Computed values

We ran DFT (PBEsol) on Mo1 Si6 W2 in C222 and found that its atomic volume is 13.3 Å³ per atom.
When ordered CdTe$_{0.25}$S$_{0.75}$ in P$\bar{4}$3m is calculated with CHGNet 0.3.0+D3(BJ) (machine-learned potential), the atomic volume is 27.5 Å³ per atom.
When ordered TiSTe$_{0.25}$Se$_{0.75}$ in P3m1 is calculated with PBE+D3(BJ), the atomic volume is 20.0 Å³ per atom.
As measured, In1 K1 Te2 (I4/mcm) has a volume of 33.78 Å³/atom (296 K, diffraction). When In1 K1 Te2 in I4/mcm is calculated with DFT (PBEsol), the atomic volume is 33.3 Å³ per atom.